First-principles data

DD-r²SCANH run on dimorphite (As₄S₃) (Pnma, no. 62), biaxially strained by +0.5% in the (001) plane finished: theoretical band gap E_g = 3.58 eV
r²SCAN+rVV10 run on BiGe₃ScTe₆ (R3m, no. 160), pressurized to 4 GPa finished: theoretical band gap E_g = 0.00 eV
HSE run on orthorhombic AlKO₂ finished: theoretical band gap E_g = 5.87 eV
r²SCAN+D3(BJ) run on Sb₂Te₃ (P-3m1, no. 164), +1% [1-100] uniaxial strain finished: theoretical band gap E_g = 0.36 eV; vs observed: unstrained Sb2Te3 (layered quintuple-layer structure, R-3m): band gap 0.2 eV (scanning tunneling spectroscopy)
HSE run on AgCu (P4/mmm), -2% uniaxial strain along [100] finished: theoretical band gap E_g = 0.00 eV
DFT-LDA run on CoPd₃ (P6₃/mmc, no. 194), biaxially strained by +1.5% in the (0001) plane finished: theoretical band gap E_g = 0.00 eV
OFR2 run on AgAl₄CoRu₃ (Fmm2, no. 42), biaxially strained by +3.6% in the (001) plane finished: theoretical band gap E_g = 0.00 eV
vdW-DF-cx run on ScZrTaO6 (P42nm) finished: theoretical band gap E_g = 3.30 eV
r²SCAN run on C₂CuNa (P4/mmm, no. 123) finished: theoretical band gap E_g = 1.08 eV
HSE run on Nb2W2CN2 (C2), Imm2 order finished: theoretical band gap E_g = 0.00 eV
r²SCAN run on PuH3 (P63/mmc) finished: theoretical band gap E_g = 0.15 eV
HSE run on Ni₈Pt (I4/mmm, no. 139) finished: theoretical band gap E_g = 0.00 eV
HSE run on Co₄Ge₂Si₂Zr₃ (Immm, no. 71) finished: theoretical band gap E_g = 0.00 eV
HSE06+D3(BJ) run on C20H17N3O3 (P1), at 1.5 GPa (remark: doubtful: the cell isn't fully relaxed) finished: theoretical band gap E_g = 4.14 eV
N12-SX run on Cu₃Mg₂O₆Sb (R-3c, no. 167), biaxially strained by -1.6% in the (10-10) plane finished: theoretical band gap E_g = 2.66 eV
HSE12 run on Ba₂In (P-62m, no. 189) finished: theoretical band gap E_g = 0.00 eV
HSE run on FeB (P-6m2), +1.5% uniaxial strain along [1-100] finished: theoretical band gap E_g = 0.00 eV; vs observed: unstrained FeB (Pnma): band gap 0 eV (a metal, no gap)
SOGGA run on NbPt₃ (Pm-3m, no. 221), -0.75% [001] uniaxial strain finished: theoretical band gap E_g = 0.00 eV
r²SCAN run on stannite CdCu₂GeSe₄ (I-42m, no. 121), ε = +2.4% along [110], all other strain components zero (remark: doubtful: the gap is so narrow that the bands may be crossed or inverted) finished: theoretical band gap E_g = 0.04 eV; vs observed: unstrained CdCu2GeSe4 (α, stannite type, I-42m): band gap 1.2 eV
GGA-PBEsol run on NiO, nanosheet finished: theoretical band gap E_g = 0.00 eV
DD-RSH-CAM run on C4H4N8 (P21/c), at 1.5 GPa finished: theoretical band gap E_g = 4.85 eV
HSE run on BCo₂ (I4/mcm, no. 140), -0.5% [110] uniaxial strain finished: theoretical band gap E_g = 0.00 eV; vs observed: unstrained BCo2 (I4/mcm): band gap 0 eV (a metal, no gap)
rSCAN run on Al₄CoCu₂ (Cmmm, no. 65) finished: theoretical band gap E_g = 0.00 eV
GGA-PBEsol run on GeLi₂RaSe₄ (I-42m, no. 121), -0.8% [100] uniaxial strain finished: theoretical band gap E_g = 1.30 eV
GW (G0W0 from r²SCAN) run on wolframite-type MgWO4 (P2/c), +1% biaxial strain in the (001) plane finished: theoretical band gap E_g = 5.35 eV; vs observed: unstrained MgWO4 (wolframite, P2/c): band gap 4.06 eV (direct, optical absorption)
HSEsol run on In₃Se (Imm2, no. 44), fixed In₃Te cell finished: theoretical band gap E_g = 0.00 eV
MGGAC run on Fe₄Pt (I4/m, no. 87), ++− spin pattern finished: theoretical band gap E_g = 0.00 eV
N12-SX run on GaGeTe₃ (P-31m, no. 162) finished: theoretical band gap E_g = 0.58 eV
rev-vdW-DF2 run on SSnTe (Pm, no. 6), Pm ordered phase, 63% dissimilar pairs finished: theoretical band gap E_g = 0.00 eV
LC-ωPBE run on ordered CuGa₀.₅Al₀.₅Se₂ (Aem2, no. 39), under biaxial strain of +3.6% in the (001) plane, other dimensions fixed finished: theoretical band gap E_g = 5.26 eV; vs observed: unstrained CuGa0.5Al0.5Se2 (alloy): band gap 2.21 eV (single crystal, 10 K, from A exciton series, wavelength-modulated reflectivity)
HISS run on C26H26Br2N2S3 (P-1) finished: theoretical band gap E_g = 1.70 eV
HSE12 run on Lu₆N₂O₃ (C2/m, no. 12), biaxially strained by -1.5% in the (100) plane finished: theoretical band gap E_g = 0.00 eV